Simulation summary

rhombohedral Pt2Nb14N13 [R3m] | r²SCAN | volume 11 Å³/atom
rhombohedral Ta2Te3 [R-3m] | r²SCAN | volume 26 Å³/atom; vs experimental value: Ta2Te3 (C2/m): volume = 25.83 Å³/atom (diffraction)
tetragonal Na2CaOsN4 [I-42m] | r²SCAN | volume 16 Å³/atom
triclinic TiSiP2TeO12 [P-1] | r²SCAN+U+rVV10 | volume 13 Å³/atom